{"formula": "AlCuTi2", "sg": "P4/mmm", "xc": "PBEsol", "theoretical band gap [eV]": 0.0}
{"formula": "tetragonal zirconium oxide", "case": "(001)-plane biaxial strain: +3%, cell clamped out of plane", "xc": "HSE06@PBE", "theoretical band gap [eV]": 5.6, "observed": "unstrained ZrO2 (tetragonal, P42/nmc): band gap 5.8 eV"}
{"formula": "Ga3P2As", "sg": "I-4m2", "xc": "GW (G0W0 from PBE)", "theoretical band gap [eV]": 2.0}
{"formula": "Ga2AlN3", "sg": "I-4m2", "case": "-0.5% biaxial strain in the (001) plane", "xc": "HSE06", "theoretical band gap [eV]": 3.8, "observed": "Ga2AlN3 (alloy, P63mc): band gap 4.09 eV (film, photoluminescence peak)"}
{"formula": "c-boron nitride", "case": "uniaxially strained by -1.5% along [110]", "xc": "HSE06@PBE", "theoretical band gap [eV]": 5.7, "observed": "unstrained BN (cubic, F-43m): band gap 6.0 eV (uncertainty 0.5 eV, X-ray emission spectra)"}
{"formula": "perovskite KMgF3", "sg": "Pm-3m", "case": "+2.4% biaxial strain in the (001) plane, other dimensions held", "xc": "WC", "theoretical band gap [eV]": 6.8}
{"formula": "3C-carborundum", "sg": "F-43m", "case": "uniaxially strained by -1% along [001]", "xc": "GW (G0W0 from PBE)", "theoretical band gap [eV]": 2.1, "observed": "unstrained SiC (3C, F-43m): band gap 2.36 eV (298 K)"}
{"formula": "wurtzite magnesium telluride", "sg": "P6_3mc", "xc": "GW (G0W0 from PBE)", "theoretical band gap [eV]": 3.7, "observed": "band gap 3.49 eV (β, wurtzite, direct)"}